Computed values

Formula	Space group	Case	Method	Remark	Result	lab value
orthorhombic Sr2CuO3	Immm, #71	-2% strain applied along the [001] axis	HSE06	-	atomic volume 14.4 Å³ per atom	unstrained Sr2CuO3 (Immm): volume 14.54 Å³/atom (diffraction)
cubic ZrRu3B	Pm-3m, #221	-	SevenNet-0 (machine-learned potential)	-	lowest zone-center optical phonon frequency (negative if imaginary) 95.31 1/cm	-
LiAgIn2SeS3	P1	-	HSE12s	-	bulk modulus B 45 GPa	-
Al2VAsO8	F-43m	-	r2SCAN	doubtful: two programs disagree under PBEsol	computed E_gap 3.50 eV	-